Calculated properties

[HSE] Sr3BrCl5 (Amm2): conduction-band effective mass = 0.49 m0
[r²SCAN] hcp gold (P6_3/mmc), relaxed from hcp: density of states N(E) averaged over approximately E_F ± 0.2 eV = 0.278 states/eV per atom, average v_F = 14.00 10⁵ m/s, directionally averaged bare plasma frequency = 9.110 eV, ω_p (basal plane) = 9.169 eV, c-axis Drude plasma frequency = 8.990 eV, (ρλ)_avg over directions = 8.447 10⁻¹⁶ Ω m²; vs experiment: Au (Fm-3m): plasma energy = 9.1 eV (Drude plasma energy), plasma energy = 9.02 eV (Drude fit to measurements, epsilon infinity taken as 1), plasma energy = 8.45 eV (Drude fit to optical data)
[PET-OMat-S (machine-learned potential)] ordered Ta0.5Nb0.5V2 (F-43m): lowest ω_opt(Γ) (< 0 if imaginary) = 156.9 cm-1
[N12] Ni3V2O8 (Cmce): magnetic moment = 0.5 μ_B/atom
[PET-OMat-S (machine-learned potential)] PdNiSi4 (P4/mmm): cell volume per atom = 15 Å³/atom
[GGA-PBEsol] Ge7C (Pmm2): cell volume per atom = 20 Å³/atom
[DFT-LDA] ZnCd2MgSe4 (R3m): conduction-band effective mass = 0.08 m0
[GGA-PBEsol] MgCdSSe (Pmm2), at 0.5 GPa: calculated lowest direct band-gap energy E_dir = 1.606 eV
[GGA-PBEsol] In2Na2SiGe3O12 (P1): bulk modulus = 85 GPa
[GGA-PBEsol] LaYGeMoO8 (I-4): hole effective mass m_h* harmonically averaged over directions = 2.804 m0, highest Γ-point phonon frequency of the simulation cell = 865.2 cm-1
[HSE] ThCr2Si2-type Ni2LaAs2, (001) in-plane biaxial strain of +1.5%, no out-of-plane cell relaxation (remark: without LO-TO splitting): ω_max(Γ) = 221 cm-1
[HSE03] magnesium hexafluorosilicate (R-3): conduction-band effective mass = 0.57 m0
[SevenNet-l3i5 (machine-learned potential)] YZrCu2 (Fm-3m): cell volume per atom = 19 Å³/atom
[r2SCAN+D3(BJ)] MgOCl (C2/m) (remark: doubtful): hole effective mass m_h* harmonically averaged over directions = 1.616 m0
[r²SCAN] AlCuMn (P4/nmm): crystallographic density D_x = 6.854 g/cc, average nearest-neighbor distance ⟨d_NN⟩ = 2.453 Å, lattice parameter a = 2.847 Å, c lattice constant = 8.696 Å, average distance from the Mn site to its 14 nearest neighbors = 2.619 Å
[MVS] AlB4N5 (I-4m2): conduction-band effective mass = 0.48 m0
[MACE-MPA-0 (machine-learned potential)] PtBaTl2O4 (I-4m2): cell volume per atom = 19 Å³/atom
[r2SCAN+D3(BJ)-ATM] CoSb2-type iridium pernitride, biaxial ε_∥ = +2.4%, (010) plane: cell volume per atom = 9 Å³/atom
[r2SCAN+rVV10] arsenic triselenide (Pnma): crystallographic density D_x = 5.170 g/cc, average nearest-neighbor distance ⟨d_NN⟩ = 2.426 Å, lattice parameter a = 11.76 Å, unit cell dimension b = 3.715 Å, c lattice constant = 11.37 Å, average first-shell bond length around the As site = 2.586 Å; vs experiment: As2Se3 (amorphous): density = 4.6 g/cm³
[r²SCAN] AuPt5 (P4/mmm), biaxial ε_∥ = +2.4%, (001) plane: cell volume per atom = 16 Å³/atom
[GW (G0W0@r2SCAN)] Zn5MgSSe5 (Cm): calculated lowest direct band-gap energy E_dir = 2.474 eV
[HISS] MoP2 (C2/m), -3% biaxial strain in the (001) plane (remark: doubtful: the average over energy may be far from the value at the Fermi level itself, and can even change the other way): density of states N(E) averaged over approximately E_F ± 0.2 eV = 0.112 states/eV per atom
[r²SCAN] AlGa2PSb2 (P3m1), biaxial ε_∥ = +2%, (10-10) plane: density of states N(E) averaged over approximately E_F ± 0.2 eV = 0.027 states/eV per atom, strain energy E_s = 8.150 meV per atom, average of the two in-plane principal stresses (tension taken as positive) = 2.438 GPa
[r²SCAN] cobalt disilicide (I4/mcm), 3 GPa: lowest ω_opt(Γ) (< 0 if imaginary) = 182.2 cm-1
[EAM (force field)] Ag3Mg (P6_3/mmc): cell volume per atom = 18 Å³/atom; vs experiment: Ag3Mg (Pm-3m): volume = 17.34 Å³/atom (diffraction)
[r2SCAN+D3(BJ)-ATM] MgRb2CsBr5 (Immm) (remark: without LO-TO splitting): ω_max(Γ) = 242 cm-1
[r²SCAN] In2CuPS2 (I-4m2) (remark: doubtful): c-axis phonon thermal conductivity κ_ph at T = 300 K = 6.247 W/m·K
[DFT-LDA] Sn2CdMgP4 (I-4): hole effective mass m_h* harmonically averaged over directions = 0.200 m0
[HISS] Sn5SiAs6 (Cm): calculated lowest direct band-gap energy E_dir = 0.946 eV
[GGA-PBEsol] ordered ZnS0.2Te0.8 (I-4): stiffness matrix element C13 = 43.57 GPa, stiffness matrix element C33 = 76.81 GPa, stiffness matrix element C44 = 34.70 GPa, Poisson's ratio ν_H in the Hill approximation = 0.296, longitudinal wave velocity of the polycrystalline aggregate = 4.003 km s⁻¹, S-wave velocity of the polycrystalline material = 2.156 km s⁻¹
[r2SCAN+SOC] RuHfZr (I4mm): cell volume per atom = 19 Å³/atom
[LAK] B3N2P (C222), 3 GPa: calculated bandgap = 2.0 eV